Relaxed structures from a DFT study of Ba on B's site in BN (F-43m)

They can include metastable forms and reference structures, such as a clean host or a free molecule. Learned potentials proposed many of the starting structures, and made any amorphous part.

A periodic cell (B63BaN64, charge -1), relaxed in r2SCAN with forces of up to 0.50 eV/Å left:
128
Lattice="-7.2194 0 7.2194 0 7.2194 7.2194 -7.2194 7.2194 0" pbc="T T T"
Ba -7.223 7.225 0.019
N -2.706 2.704 2.704
N -4.515 4.514 2.703
N -6.327 6.325 2.704
N -8.113 8.112 2.706
B -3.611 3.609 3.61
B -5.42 5.417 3.608
B -7.22 7.218 3.607
B -3.61 7.222 3.611
B -9.021 9.02 3.609
B -7.217 10.828 3.611
N -4.514 2.705 4.512
N -6.315 4.513 4.512
N -2.706 4.513 4.511
N -8.123 6.315 4.513
N -4.515 6.313 4.511
N -9.925 8.124 4.511
N -6.317 8.122 4.513
N -8.125 9.924 4.512
B -5.418 3.608 5.418
B -7.221 5.413 5.414
B -3.609 5.418 5.418
B -9.025 7.219 5.414
B -5.414 7.219 5.414
B -10.83 9.019 5.418
B -7.22 9.024 5.414
B -3.626 9.033 5.405
B -9.021 10.83 5.418
B -5.405 10.811 5.404
N -6.325 2.708 6.323
N -8.123 4.513 6.314
N -4.513 4.513 6.312
N -9.924 6.316 6.314
N -6.317 6.316 6.315
N -2.708 6.323 6.323
N -11.732 8.113 6.323
N -8.122 8.12 6.316
N -4.516 8.122 6.315
N -9.926 9.925 6.312
N -6.317 9.923 6.315
N -8.114 11.73 6.323
B -7.219 3.606 7.219
B -9.025 5.413 7.218
B -5.414 5.412 7.22
B -10.832 7.22 7.219
B -7.22 7.218 7.219
B -3.608 7.217 7.219
B -9.027 9.025 7.22
B -5.415 9.024 7.22
B -10.829 10.828 7.224
B -7.221 10.831 7.22
B -12.573 9.085 7.282
B -9.086 12.57 7.282
N -8.114 2.708 8.112
N -9.926 4.512 8.122
N -6.315 4.513 8.121
N -11.733 6.325 8.11
N -8.122 6.316 8.119
N -4.515 6.314 8.121
N -9.924 8.122 8.122
N -6.318 8.12 8.12
N -2.709 8.112 8.111
N -8.124 9.922 8.121
N -4.513 9.925 8.122
N -11.677 9.982 8.122
N -9.983 11.675 8.123
N -6.326 11.731 8.112
N -13.233 8.424 8.42
N -8.428 13.231 8.421
B -9.021 3.608 9.021
B -10.832 5.418 9.019
B -7.219 5.412 9.024
B -9.025 7.219 9.025
B -5.414 7.218 9.025
B -10.814 9.034 9.035
B -7.22 9.025 9.025
B -3.609 9.02 9.02
B -12.623 10.843 9.036
B -9.036 10.812 9.035
B -5.419 10.83 9.02
B -10.846 12.622 9.035
B -12.57 7.284 9.087
B -14.374 9.087 9.086
B -7.286 12.569 9.087
B -9.088 14.373 9.087
N -8.125 4.513 9.923
N -9.927 6.313 9.923
N -6.316 6.315 9.922
N -8.123 8.122 9.922
N -4.513 8.124 9.923
N -9.928 9.926 9.926
N -6.314 9.925 9.924
N -11.731 11.729 9.927
N -11.676 8.122 9.982
N -13.536 9.981 9.981
N -8.124 11.675 9.981
N -9.983 13.534 9.981
B -9.021 5.418 10.83
B -7.22 7.218 10.831
B -12.624 9.034 10.846
B -9.035 9.034 10.814
B -5.418 9.019 10.83
B -10.829 10.827 10.829
B -7.224 10.828 10.83
B -12.624 12.622 10.813
B -9.035 12.623 10.846
B -10.829 14.434 10.83
N -8.114 6.324 11.728
N -9.982 8.124 11.675
N -6.325 8.114 11.728
N -11.731 9.926 11.729
N -8.123 9.98 11.676
N -13.534 11.675 11.675
N -9.928 11.73 11.729
N -11.677 13.532 11.675
B -9.086 7.282 12.571
B -7.284 9.083 12.573
B -9.035 10.844 12.623
B -14.374 12.572 12.571
B -10.812 12.623 12.624
B -12.573 14.373 12.571
N -8.42 8.417 13.232
N -13.237 13.237 13.23
N -9.981 9.979 13.534
N -11.677 11.675 13.532
B -9.086 9.085 14.372
B -10.829 10.828 14.435
B -12.572 12.57 14.371

A periodic cell (B63BaN64, charge +1), relaxed in r2SCAN with forces of up to 0.43 eV/Å left:
128
Lattice="-7.2194 0 7.2194 0 7.2194 7.2194 -7.2194 7.2194 0" pbc="T T T"
B -1.813 3.606 1.803
B -3.613 5.406 1.803
N -2.712 2.696 2.695
N -4.523 4.507 2.695
N -6.32 6.338 2.693
N -8.1 8.118 2.694
B -1.813 1.801 3.607
B -3.619 3.599 3.601
B -0.008 3.624 3.625
B -9.027 5.412 3.622
B -5.417 5.406 3.607
B -1.82 5.398 3.591
B -7.216 7.222 3.617
B -3.595 7.211 3.625
B -5.391 9.047 3.659
N -4.523 2.696 4.506
N -6.321 4.508 4.506
N -2.723 4.496 4.496
N -8.121 6.317 4.509
N -4.522 6.307 4.503
N -9.931 8.117 4.506
N -6.314 8.125 4.513
N -8.131 9.916 4.503
B -0.015 5.336 5.339
B -1.884 7.202 5.338
B -3.613 1.801 5.407
B -9.027 3.622 5.412
B -5.418 3.606 5.407
B -1.821 3.588 5.399
B -10.817 5.412 5.412
B -7.219 5.414 5.414
B -3.631 5.398 5.399
B -9.025 7.219 5.414
B -5.418 7.213 5.413
B -7.226 9.02 5.413
B -3.622 9.022 5.408
B -5.417 10.817 5.408
N -6.32 2.696 6.336
N -8.121 4.511 6.316
N -4.523 4.503 6.306
N -9.927 6.317 6.316
N -6.32 6.314 6.312
N -2.737 6.295 6.294
N -11.742 8.118 6.336
N -8.125 8.118 6.312
N -4.517 8.117 6.309
N -9.935 9.916 6.306
N -6.321 9.921 6.309
N -8.143 11.702 6.295
B -7.216 3.617 7.223
B -3.595 3.624 7.211
B -1.884 5.334 7.2
B -9.025 5.414 7.22
B -5.418 5.412 7.214
B -10.821 7.223 7.223
B -7.223 7.216 7.217
B -3.625 7.203 7.204
B -9.026 9.02 7.214
B -5.421 9.018 7.216
B -1.872 9.044 7.176
B -7.235 10.814 7.204
B -3.613 10.826 7.219
B -5.395 12.568 7.176
B -12.501 9.155 7.269
Ba -14.256 7.408 7.415
N -8.102 2.697 8.117
N -9.931 4.508 8.116
N -6.314 4.515 8.124
N -11.742 6.336 8.117
N -8.125 6.314 8.117
N -4.517 6.311 8.117
N -9.924 8.125 8.124
N -6.321 8.117 8.116
N -2.714 8.105 8.104
N -8.128 9.921 8.117
N -4.517 9.921 8.115
N -11.648 10.01 8.145
N -9.966 11.691 8.116
N -6.333 11.724 8.104
N -8.376 13.281 8.236
N -13.144 8.51 8.5
B -5.391 3.659 9.05
B -7.226 5.413 9.022
B -3.622 5.408 9.024
B -9.026 7.213 9.022
B -5.421 7.215 9.019
B -1.874 7.175 9.044
B -10.779 9.047 9.05
B -7.224 9.018 9.019
B -3.62 9.018 9.02
B -9.03 10.817 9.024
B -5.42 10.819 9.019
B -7.262 12.565 9.043
B -12.5 7.269 9.154
B -14.387 9.158 9.155
N -8.131 4.504 9.916
N -9.934 6.306 9.916
N -6.321 6.311 9.921
N -8.127 8.117 9.921
N -4.518 8.116 9.92
N -9.911 9.936 9.937
N -6.322 9.921 9.92
N -11.721 11.747 9.937
N -11.648 8.141 10.008
N -13.517 10.01 10.008
N -8.125 11.705 9.95
N -9.953 13.533 9.95
B -5.416 5.408 10.819
B -7.235 7.203 10.816
B -3.613 7.217 10.827
B -9.03 9.022 10.819
B -5.421 9.017 10.821
B -10.82 10.838 10.838
B -7.221 10.826 10.827
N -8.142 6.296 11.703
N -9.966 8.114 11.691
N -6.334 8.104 11.726
N -11.722 9.936 11.745
N -8.126 9.952 11.704
N -13.545 11.692 11.692
N -9.922 11.736 11.734
N -11.706 13.532 11.704
B -7.265 9.043 12.569
B -12.614 14.391 12.57
N -8.374 8.244 13.287
N -13.411 13.286 13.289
N -9.953 9.952 13.53
N -11.705 11.704 13.53

A periodic cell (B63BaN64, charge +3, atomic moments summing to 1.6 μB), relaxed in r2SCAN with forces of up to 0.34 eV/Å left:
128
Lattice="-7.2194 0 7.2194 0 7.2194 7.2194 -7.2194 7.2194 0" pbc="T T T"
B -3.614 3.607 0.014
Ba -7.225 7.209 0.227
B -1.816 3.619 1.809
B -3.601 5.404 1.81
N -2.709 2.702 2.694
N -4.517 4.51 2.695
N -6.336 6.329 2.677
N -8.11 8.103 2.675
B -3.62 0.01 3.613
B -1.817 1.809 3.604
B -7.209 3.6 3.613
B -3.613 3.606 3.599
B -0.018 3.613 3.613
B -9.04 5.399 3.641
B -5.41 5.403 3.604
B -1.818 5.402 3.595
B -7.223 7.217 3.616
B -3.607 7.203 3.613
B -5.406 9.033 3.64
N -4.513 2.707 4.498
N -6.318 4.514 4.498
N -2.714 4.506 4.498
N -8.126 6.313 4.503
N -4.521 6.311 4.498
N -9.926 8.121 4.498
N -6.321 8.119 4.503
N -8.128 9.919 4.498
B -5.353 0.009 5.344
B -7.211 1.867 5.344
B -0.016 5.346 5.344
B -1.874 7.205 5.343
B -3.598 1.812 5.39
B -9.032 3.63 5.412
B -5.407 3.622 5.391
B -1.82 3.591 5.39
B -10.811 5.407 5.412
B -7.219 5.417 5.411
B -3.629 5.4 5.39
B -9.022 7.22 5.411
B -5.424 7.212 5.411
B -7.227 9.016 5.412
B -3.636 9.025 5.412
B -5.414 10.803 5.412
N -6.311 2.714 6.31
N -8.123 4.513 6.31
N -4.517 4.51 6.301
N -9.927 6.316 6.31
N -6.321 6.314 6.308
N -2.721 6.304 6.31
N -11.725 8.129 6.31
N -8.125 8.118 6.308
N -4.52 8.116 6.31
N -9.929 9.922 6.301
N -6.323 9.919 6.31
N -8.136 11.718 6.31
B -5.299 1.921 7.197
B -7.215 3.63 7.211
B -3.614 3.606 7.187
B -1.929 5.292 7.198
B -9.022 5.418 7.219
B -5.423 5.416 7.21
B -10.809 7.225 7.211
B -7.223 7.216 7.215
B -3.637 7.208 7.211
B -9.024 9.017 7.21
B -5.425 9.014 7.219
B -1.885 9.098 7.212
B -7.232 10.802 7.21
B -5.342 12.555 7.213
N -8.11 2.706 8.108
N -9.928 4.511 8.119
N -6.317 4.514 8.118
N -11.733 6.329 8.108
N -8.124 6.315 8.117
N -4.521 6.31 8.117
N -9.926 8.123 8.118
N -6.322 8.117 8.117
N -2.713 8.104 8.108
N -8.13 9.918 8.118
N -4.518 9.921 8.119
N -11.671 9.988 8.136
N -9.995 11.664 8.136
N -6.336 11.725 8.108
N -13.188 8.471 8.335
N -8.478 13.181 8.335
B -5.403 3.647 9.033
B -7.225 5.418 9.018
B -3.654 5.396 9.033
B -9.022 7.215 9.018
B -5.425 7.218 9.018
B -10.793 9.036 9.033
B -7.222 9.015 9.018
B -3.626 9.028 9.029
B -9.043 10.785 9.033
B -5.41 10.813 9.03
B -7.192 1.922 9.097
B -12.518 7.247 9.097
B -1.929 7.184 9.098
B -7.253 12.511 9.097
N -8.127 4.51 9.921
N -9.929 6.313 9.921
N -6.321 6.314 9.924
N -8.125 8.119 9.924
N -4.518 8.12 9.921
N -9.926 9.919 9.936
N -6.32 9.922 9.921
N -11.74 11.733 9.936
N -11.685 8.137 9.969
N -13.521 9.975 9.969
N -8.144 11.677 9.969
N -9.982 13.514 9.97
B -5.417 5.41 10.812
B -7.223 7.216 10.812
B -9.03 9.022 10.811
B -5.409 9.03 10.815
B -10.833 10.826 10.836
N -8.124 6.316 11.728
N -9.961 8.123 11.701
N -6.323 8.117 11.729
N -11.735 9.925 11.737
N -8.13 9.954 11.701
N -13.536 11.698 11.702
N -9.932 11.728 11.737
N -11.706 13.529 11.702
N -8.377 8.371 13.265
N -13.288 13.282 13.266
N -9.965 9.959 13.531
N -11.701 11.694 13.532

A periodic cell (B63BaN64, atomic moments summing to 0.8 μB), relaxed in r2SCAN with forces of up to 0.41 eV/Å left:
128
Lattice="-7.2194 0 7.2194 0 7.2194 7.2194 -7.2194 7.2194 0" pbc="T T T"
B -1.807 3.606 1.802
B -3.612 5.412 1.802
N -2.71 2.7 2.7
N -4.519 4.509 2.699
N -6.324 6.33 2.699
N -8.108 8.114 2.7
B -1.807 1.801 3.608
B -3.615 3.605 3.606
B -0.004 3.616 3.617
B -9.031 5.408 3.626
B -5.418 5.411 3.607
B -1.81 5.409 3.603
B -7.218 7.22 3.612
B -3.603 7.215 3.618
B -5.399 9.039 3.641
N -4.518 2.7 4.508
N -6.317 4.51 4.509
N -2.713 4.505 4.505
N -8.122 6.317 4.513
N -4.518 6.309 4.507
N -9.928 8.121 4.508
N -6.315 8.123 4.513
N -8.129 9.921 4.507
B -3.612 1.801 5.412
B -9.031 3.625 5.408
B -5.418 3.606 5.412
B -1.81 3.601 5.41
B -10.813 5.408 5.408
B -7.218 5.414 5.414
B -3.618 5.408 5.409
B -9.025 7.22 5.414
B -5.415 7.215 5.413
B -7.223 9.023 5.413
B -3.625 9.027 5.404
B -5.411 10.814 5.404
N -6.323 2.701 6.328
N -8.121 4.514 6.315
N -4.517 4.508 6.308
N -9.924 6.317 6.316
N -6.318 6.315 6.314
N -2.719 6.311 6.311
N -11.737 8.115 6.328
N -8.123 8.12 6.315
N -4.516 8.12 6.312
N -9.93 9.921 6.308
N -6.319 9.922 6.311
N -8.126 11.72 6.311
B -7.217 3.612 7.221
B -3.603 3.616 7.216
B -9.025 5.413 7.221
B -5.415 5.412 7.216
B -10.827 7.221 7.221
B -7.221 7.217 7.218
B -3.615 7.211 7.212
B -9.027 9.023 7.216
B -5.418 9.021 7.217
B -7.227 10.823 7.213
B -3.611 10.827 7.218
B -9.092 12.565 7.244
Ba -14.347 7.319 7.332
B -12.539 9.118 7.273
N -8.109 2.701 8.113
N -9.928 4.509 8.12
N -6.315 4.515 8.122
N -11.737 6.329 8.114
N -8.123 6.315 8.119
N -4.516 6.312 8.119
N -9.924 8.123 8.123
N -6.32 8.119 8.117
N -2.709 8.108 8.108
N -8.126 9.922 8.119
N -4.516 9.923 8.118
N -11.663 9.995 8.131
N -9.976 11.681 8.117
N -6.33 11.73 8.107
N -8.408 13.25 8.344
N -13.184 8.471 8.465
B -7.223 5.412 9.024
B -9.026 7.215 9.024
B -5.418 7.216 9.022
B -10.799 9.039 9.041
B -7.222 9.021 9.022
B -3.614 9.019 9.02
B -9.035 10.814 9.029
B -5.42 10.825 9.019
B -12.618 10.859 9.041
B -10.844 12.622 9.029
B -12.537 7.274 9.119
B -14.383 9.12 9.12
B -7.276 12.564 9.068
B -9.093 14.382 9.068
N -8.129 4.508 9.92
N -9.93 6.309 9.92
N -6.318 6.312 9.921
N -8.126 8.12 9.921
N -4.515 8.12 9.921
N -9.922 9.93 9.93
N -6.318 9.923 9.922
N -11.728 11.736 9.93
N -11.663 8.13 9.994
N -13.528 9.994 9.994
N -8.127 11.688 9.969
N -9.97 13.531 9.969
B -7.227 7.211 10.824
B -9.035 9.027 10.815
B -5.42 9.018 10.826
B -10.825 10.832 10.833
B -7.222 10.827 10.828
B -12.63 12.623 10.816
B -10.83 14.435 10.829
N -8.127 6.312 11.719
N -9.976 8.117 11.682
N -6.329 8.109 11.729
N -11.728 9.93 11.735
N -8.127 9.969 11.687
N -13.542 11.682 11.682
N -9.925 11.733 11.732
N -11.688 13.53 11.687
B -9.092 7.245 12.567
B -7.277 9.067 12.567
B -14.41 12.568 12.568
B -12.59 14.38 12.567
N -8.404 8.347 13.252
N -13.309 13.256 13.254
N -9.97 9.969 13.529
N -11.688 11.688 13.53
B -9.092 9.068 14.382
B -12.59 12.567 14.381

A periodic cell (B63BaN64, charge +2, atomic moments summing to 0.8 μB), relaxed in r2SCAN with forces of up to 0.47 eV/Å left:
128
Lattice="-7.2194 0 7.2194 0 7.2194 7.2194 -7.2194 7.2194 0" pbc="T T T"
B -3.61 3.607 0.007
Ba -7.167 7.282 0.314
B -1.811 3.614 1.807
B -3.601 5.406 1.808
N -2.708 2.702 2.696
N -4.517 4.511 2.696
N -6.325 6.332 2.691
N -8.105 8.112 2.691
B -3.618 0.006 3.614
B -1.813 1.81 3.609
B -7.216 3.6 3.615
B -3.613 3.606 3.601
B -0.009 3.623 3.622
B -9.034 5.406 3.636
B -5.411 5.404 3.61
B -1.813 5.405 3.596
B -7.218 7.219 3.622
B -3.598 7.21 3.621
B -5.397 9.039 3.65
N -4.514 2.704 4.5
N -6.318 4.511 4.503
N -2.715 4.505 4.497
N -8.122 6.316 4.508
N -4.52 6.311 4.5
N -9.925 8.122 4.502
N -6.315 8.123 4.51
N -8.126 9.921 4.501
B -3.601 1.81 5.396
B -9.025 3.622 5.412
B -5.412 3.613 5.397
B -1.816 3.595 5.394
B -10.813 5.413 5.411
B -7.217 5.415 5.414
B -3.628 5.402 5.394
B -9.022 7.221 5.414
B -5.419 7.213 5.414
B -7.224 9.02 5.414
B -3.625 9.023 5.41
B -5.414 10.813 5.411
N -6.312 2.704 6.32
N -8.12 4.511 6.314
N -4.519 4.508 6.302
N -9.925 6.318 6.314
N -6.319 6.315 6.311
N -2.73 6.301 6.3
N -11.727 8.128 6.317
N -8.123 8.12 6.311
N -4.518 8.118 6.311
N -9.928 9.922 6.302
N -6.321 9.923 6.312
N -8.137 11.717 6.303
B -5.285 1.93 7.213
B -7.211 3.622 7.215
B -3.604 3.615 7.196
B -1.92 5.306 7.187
B -9.021 5.416 7.22
B -5.419 5.415 7.211
B -10.812 7.227 7.215
B -7.221 7.217 7.217
B -3.631 7.206 7.208
B -9.023 9.021 7.212
B -5.421 9.018 7.218
B -7.232 10.811 7.209
N -8.103 2.701 8.112
N -9.926 4.509 8.118
N -6.313 4.515 8.12
N -11.731 6.334 8.114
N -8.122 6.315 8.117
N -4.519 6.311 8.118
N -9.922 8.126 8.121
N -6.32 8.119 8.117
N -2.714 8.105 8.108
N -8.127 9.922 8.118
N -4.516 9.924 8.117
N -11.659 9.998 8.137
N -9.984 11.675 8.128
N -6.334 11.731 8.108
N -8.457 13.214 8.29
N -13.151 8.489 8.382
B -5.394 3.654 9.038
B -7.222 5.417 9.02
B -3.642 5.401 9.031
B -9.021 7.215 9.021
B -5.421 7.219 9.02
B -10.784 9.043 9.04
B -7.221 9.018 9.02
B -3.622 9.026 9.025
B -9.038 10.798 9.03
B -5.413 10.818 9.026
B -7.182 1.938 9.121
B -1.922 7.187 9.084
B -12.495 7.254 9.124
B -7.255 12.523 9.084
N -8.126 4.509 9.919
N -9.928 6.312 9.919
N -6.318 6.314 9.922
N -8.124 8.12 9.922
N -4.516 8.121 9.921
N -9.918 9.927 9.937
N -6.319 9.924 9.92
N -11.732 11.739 9.937
N -11.667 8.14 9.986
N -13.515 9.987 9.983
N -8.137 11.689 9.963
N -9.971 13.523 9.964
B -5.413 5.414 10.818
B -7.225 7.214 10.816
B -9.028 9.022 10.82
B -5.415 9.025 10.819
B -10.826 10.832 10.839
N -8.129 6.311 11.716
N -9.963 8.118 11.697
N -6.324 8.114 11.724
N -11.728 9.93 11.741
N -8.124 9.952 11.705
N -13.537 11.701 11.703
N -9.926 11.731 11.737
N -11.702 13.536 11.702
B -7.228 5.362 12.569
B -9.087 7.217 12.566
B -5.371 7.208 12.567
B -7.242 9.055 12.573
N -8.35 8.29 13.293
N -13.343 13.314 13.287
N -9.957 9.954 13.53
N -11.703 11.703 13.53
B -9.087 9.064 14.403
B -12.584 12.573 14.412

A periodic cell (B139BaN140, charge -1), relaxed in r2SCAN with forces of up to 0.19 eV/Å left:
280
Lattice="0 -10.829 -7.2194 10.829 7.2194 0 7.2194 0 10.829" pbc="T T T"
N 2.794 -8.041 -6.307
N 1.218 -9.61 -6
N 9.609 -4.828 -6.002
B 3.641 -9.008 -5.389
B 1.83 -7.188 -5.397
B 5.417 -7.223 -5.404
B 7.191 -5.437 -5.391
B 8.95 -3.681 -5.34
B 10.9 -1.727 -5.34
N 4.528 -8.117 -4.494
N 2.725 -6.301 -4.506
N 6.305 -6.329 -4.494
N 4.525 -4.511 -4.516
N 6.322 -2.705 -4.517
N 9.933 -2.714 -4.508
N 2.788 -9.917 -4.425
N 0.912 -8.035 -4.431
N 8.042 -4.523 -4.429
B 1.822 -8.999 -3.578
B 3.617 -7.212 -3.602
B 7.214 -7.231 -3.594
B 1.815 -5.413 -3.612
B 5.412 -5.416 -3.602
B 9.002 -5.438 -3.572
B 3.626 -3.616 -3.621
B 7.189 -3.612 -3.577
B 10.824 -3.61 -3.609
B 9.028 -1.807 -3.614
B 10.832 0.04 -3.576
N 2.713 -8.104 -2.691
N 6.319 -8.126 -2.694
N 4.514 -6.315 -2.705
N 8.112 -6.332 -2.683
N 2.725 -4.524 -2.718
N 6.301 -4.511 -2.689
N 9.919 -4.518 -2.697
N 4.536 -2.718 -2.722
N 8.118 -2.704 -2.7
N 11.726 -2.699 -2.707
N 6.324 -0.905 -2.714
N 9.922 -0.894 -2.701
N 8.121 0.899 -2.71
N 11.733 0.931 -2.686
B 3.607 -9.015 -1.802
B 5.414 -7.212 -1.807
B 3.617 -5.417 -1.805
B 7.214 -5.411 -1.801
B 10.824 -5.419 -1.8
B 1.828 -3.639 -1.826
B 5.418 -3.615 -1.8
B 9.022 -3.61 -1.803
B 12.621 -3.607 -1.814
B 3.647 -1.827 -1.829
B 7.222 -1.804 -1.804
B 10.823 -1.799 -1.807
B 5.42 -0.005 -1.809
B 9.021 0.001 -1.803
B 12.632 0.017 -1.797
B 7.22 1.799 -1.806
B 10.828 1.819 -1.797
N 1.217 -1.22 -1.219
N 4.501 -8.104 -0.914
N 8.124 -8.127 -0.897
N 2.703 -6.304 -0.9
N 6.318 -6.299 -0.918
N 9.924 -6.324 -0.896
N 4.53 -4.528 -0.901
N 8.121 -4.51 -0.899
N 11.725 -4.512 -0.903
N 2.79 -2.787 -0.913
N 6.32 -2.708 -0.9
N 9.924 -2.705 -0.902
N 13.509 -2.701 -0.927
N 4.522 -0.91 -0.908
N 8.12 -0.902 -0.899
N 11.721 -0.892 -0.906
N 6.316 0.896 -0.902
N 9.921 0.907 -0.899
N 8.115 2.698 -0.903
N 11.733 2.712 -0.901
N 9.932 4.507 -0.893
B 1.88 -1.879 -0.071
B 5.393 -9.001 -0.029
B 3.599 -7.204 -0.005
B 7.217 -7.188 -0.03
B 5.419 -5.412 -0.005
B 9.025 -5.414 0.003
B 12.629 -5.416 0.001
B 3.641 -3.64 -0.002
B 7.221 -3.608 0.002
B 10.826 -3.608 -0.003
B 14.399 -3.604 -0.037
B 5.417 -1.808 0
B 9.023 -1.804 0
B 12.618 -1.795 -0.012
B 3.61 -0.005 0
B 7.217 -0.003 0.002
B 10.821 0.007 -0.001
B 5.405 1.792 0.003
B 9.016 1.803 0.004
B 12.628 1.815 0.002
B 7.182 3.57 0.006
B 10.824 3.613 0.004
B 8.947 5.338 0.072
N 6.306 -8.039 0.823
N 15.255 -2.695 0.818
N 4.497 -6.294 0.893
N 8.125 -6.31 0.899
N 11.729 -6.32 0.902
N 2.702 -4.507 0.905
N 6.319 -4.509 0.902
N 9.928 -4.509 0.9
N 13.527 -4.513 0.895
N 4.519 -2.711 0.905
N 8.123 -2.706 0.904
N 11.727 -2.702 0.895
N 2.711 -0.896 0.896
N 6.317 -0.905 0.906
N 9.923 -0.9 0.903
N 13.51 -0.883 0.887
N 4.512 0.897 0.911
N 8.115 0.898 0.908
N 11.718 0.912 0.901
N 6.293 2.68 0.909
N 9.914 2.703 0.911
N 8.037 4.426 0.915
N 11.717 4.512 0.896
B 7.148 -8.95 1.731
B 16.167 -3.538 1.728
B 5.391 -7.182 1.783
B 9.022 -7.224 1.809
B 7.22 -5.413 1.802
B 10.831 -5.413 1.802
B 5.415 -3.608 1.806
B 9.026 -3.61 1.804
B 12.633 -3.606 1.797
B 3.605 -1.801 1.802
B 7.219 -1.806 1.806
B 10.828 -1.803 1.801
B 14.402 -1.778 1.777
B 5.412 -0.006 1.811
B 9.021 -0.001 1.807
B 12.617 0.016 1.798
B 7.207 1.789 1.815
B 10.818 1.809 1.809
B 14.423 1.82 1.803
B 8.997 3.573 1.832
B 12.621 3.619 1.803
B 1.878 0.072 1.883
B 10.753 5.34 1.884
N 6 -9.612 2.39
N 8.115 -8.118 2.714
N 6.311 -6.307 2.7
N 9.935 -6.312 2.702
N 4.505 -4.505 2.705
N 8.125 -4.513 2.705
N 11.736 -4.51 2.701
N 15.336 -4.503 2.713
N 6.32 -2.71 2.708
N 9.929 -2.707 2.704
N 13.532 -2.699 2.694
N 4.518 -0.908 2.716
N 8.122 -0.906 2.71
N 11.728 -0.897 2.702
N 15.258 -0.816 2.692
N 6.313 0.892 2.718
N 9.921 0.899 2.712
N 13.507 0.93 2.704
N 8.106 2.681 2.727
N 11.72 2.708 2.714
N 13.529 4.517 2.705
N 11.72 6.325 2.715
N 9.911 4.428 2.794
B 16.168 -1.727 3.534
Ba 7.218 -10.828 3.609
B 7.22 -7.219 3.605
B 10.869 -7.186 3.612
B 5.41 -5.41 3.605
B 9.031 -5.417 3.604
B 12.648 -5.407 3.608
B 7.221 -3.613 3.607
B 10.836 -3.611 3.601
B 14.442 -3.606 3.605
B 5.417 -1.809 3.611
B 9.027 -1.809 3.608
B 12.638 -1.801 3.599
B 3.644 0.002 3.649
B 7.218 -0.009 3.617
B 10.829 -0.001 3.609
B 14.404 0.041 3.599
B 5.423 1.802 3.627
B 9.018 1.788 3.626
B 12.621 1.817 3.608
B 14.432 3.615 3.608
B 12.626 5.418 3.61
B 9.102 -8.95 3.682
B 10.819 3.575 3.651
N 8.13 -6.317 4.507
N 11.76 -6.296 4.514
N 6.317 -4.513 4.506
N 9.938 -4.516 4.502
N 13.541 -4.512 4.514
N 4.509 -2.708 4.509
N 8.127 -2.715 4.508
N 11.741 -2.709 4.499
N 15.34 -2.714 4.498
N 6.32 -0.909 4.517
N 9.932 -0.908 4.509
N 13.537 -0.896 4.501
N 17.154 -0.895 4.501
N 4.533 0.903 4.541
N 8.12 0.889 4.522
N 11.731 0.901 4.511
N 15.336 0.915 4.51
N 9.924 2.678 4.54
N 13.531 2.713 4.514
N 11.73 4.507 4.524
N 13.536 6.315 4.519
B 7.222 -5.424 5.402
B 10.846 -5.407 5.413
B 5.414 -3.609 5.409
B 9.034 -3.623 5.399
B 12.645 -3.608 5.409
B 7.223 -1.813 5.413
B 10.845 -1.812 5.398
B 14.448 -1.807 5.402
B 5.422 -0.002 5.428
B 9.028 -0.011 5.418
B 12.646 -0.001 5.401
B 16.247 0 5.406
B 7.221 1.799 5.425
B 10.828 1.791 5.427
B 14.44 1.812 5.414
B 9.022 3.594 5.43
B 12.633 3.611 5.422
B 14.437 5.412 5.416
N 8.128 -4.537 6.29
N 6.316 -2.715 6.308
N 9.946 -2.724 6.291
N 8.13 -0.916 6.312
N 11.759 -0.906 6.288
N 15.346 -0.905 6.309
N 6.318 0.904 6.322
N 9.933 0.891 6.318
N 13.542 0.904 6.312
N 17.144 0.909 6.317
N 11.733 2.702 6.323
N 15.342 2.713 6.317
N 13.536 4.512 6.322
N 15.336 6.313 6.314
B 7.225 -3.647 7.18
B 9.052 -1.833 7.183
B 12.649 -1.807 7.204
B 7.223 -0.005 7.223
B 10.871 -0.011 7.185
B 14.444 -0.001 7.213
B 9.022 1.791 7.229
B 12.641 1.804 7.221
B 16.241 1.806 7.217
B 10.828 3.603 7.225
B 14.442 3.612 7.222
B 16.248 5.417 7.222
N 8.134 -2.792 8.036
N 10.013 -0.918 8.038
N 6.326 -0.897 8.117
N 8.115 0.888 8.121
N 11.744 0.9 8.117
N 9.925 2.699 8.127
N 13.542 2.707 8.122
N 17.143 2.704 8.117
N 15.345 4.515 8.126
B 7.291 -1.883 8.947
B 9.103 -0.076 8.949
B 10.829 1.796 9.028
B 12.635 3.607 9.022
B 16.246 3.612 9.029
B 14.441 5.419 9.027
N 9.934 0.891 9.936
N 11.738 2.707 9.925
N 13.533 4.507 9.924
